First-principles data

Au7Cu3 [C2] (+1.5% biaxial strain in the (100) plane) was studied in SevenNet-l3i5 (machine-learned potential), where its strain energy per atom equals 2.859 meV atom⁻¹ and its mean in-plane stress (negative in compression) equals 1.833 GPa.

ordered Cd₀.₅Zn₀.₅S [R-3m, No. 166] (on the lattice of CdZnSe2) was studied in PBE, where its average nearest-neighbor distance equals 2.744 Å and its average nearest-neighbor distance at the 6-coordinate S site equals 2.781 Å.

ZrO₂ (zirconium oxide) [P4₂/nmc, No. 137] (at 7.5 GPa) was studied in PBE, where its electron effective mass m* equals 0.78 m_0.

ordered In₀.₂₅Ga₀.₇₅N [P3m1, No. 156] was studied in PBEsol, where its calculated energy gap equals 0.68 eV. Measurements on In0.25Ga0.75N (alloy, P63mc) find a band gap of 2.55 eV (film, 105 nm, 295 K, optical transmission).

Within PBE, SbRb₃ [Fm-3m, No. 225] (on the lattice of SbK3) (remark: without LO-TO splitting) is found to have a highest optical phonon frequency at Γ of 94 cm-1.

AgInBr₂ (silver indium bromide) [P-3m1, No. 164] (+3% biaxial strain in the (0001) plane) was studied in optB88-vdW, where its strain energy per atom equals 4.951 meV atom⁻¹ and its mean in-plane stress (negative in compression) equals 0.908 GPa.

NaCl-type GaN was studied in PBEsol (remark: without LO-TO splitting), where its highest optical phonon frequency at Γ equals 242 cm-1. Experiment gives GaN (F-43m) a highest zone-centre phonon of 552 cm⁻¹.

In₂CS [P3m1, No. 156] (-1% biaxial strain in the (0001) plane) was studied in MACE-MPA-0 (machine-learned potential), where its lowest zone-center optical phonon frequency (negative if imaginary) equals 50.76 cm-1.

Within SevenNet-l3i5 (machine-learned potential), intermetallic CaPb₂ [P6₃/mmc, No. 194] (remark: doubtful: it relaxed to a cell whose proportions differ from the given one's by over 8%) is found to have an E_form of -0.32 eV/atom.

Within PBE, B8 FeO (+3% uniaxial strain along [11-20]) is found to have a calculated energy gap of 0.00 eV.

Ga₂BP₂Sb [P3m1, No. 156] was studied in RPBE, where its average volume per atom equals 21.2 Å^3/atom.

Within vdW-DF-cx, InGa₂Al₂P₅ (indium gallium aluminum phosphide) [Imm2, No. 44] (-3.6% biaxial strain in the (010) plane, other dimensions held) is found to have a reciprocal of the direction-averaged inverse hole effective mass of 0.276 m_0, a strain energy per atom of 35.65 meV atom⁻¹ and a mean in-plane stress (negative in compression) of -7.832 GPa.

Within r2SCAN+D3(BJ), SbBiSe₂Te [R3m, No. 160] (remark: without LO-TO splitting) is found to have a highest optical phonon frequency at Γ of 183 cm-1. Experimentally, SbBiSe2Te (R3m) has a highest zone-centre phonon of 186.6 cm⁻¹ (5 K, polarised Raman scattering).

Within vdW-DF, ordered Zr₀.₅Ti₀.₅O₂ [Cmmm, No. 65] (+2% uniaxial strain along [100]) is found to have a strain energy per atom of 4.788 meV atom⁻¹ and an applied uniaxial stress (σ > 0 for tension) of 6.147 GPa.

Within PBEsol, CaAgAs (calcium silver arsenide) [P6₃/mmc, No. 194] (+3% uniaxial strain along [11-20]) is found to have an average volume per atom of 21.9 Å^3/atom. When unstrained CaAgAs (P-62m) is measured, the volume is 21.32 Å³/atom (diffraction).

Within PET-MAD-S 1.6 (machine-learned potential), ordered Mg₀.₂₅Zn₀.₇₅S [P3m1, No. 156] (-1.2% uniaxial strain along [0001]) is found to have a strain energy per atom of 0.989 meV atom⁻¹ and an applied uniaxial stress (σ > 0 for tension) of -1.288 GPa.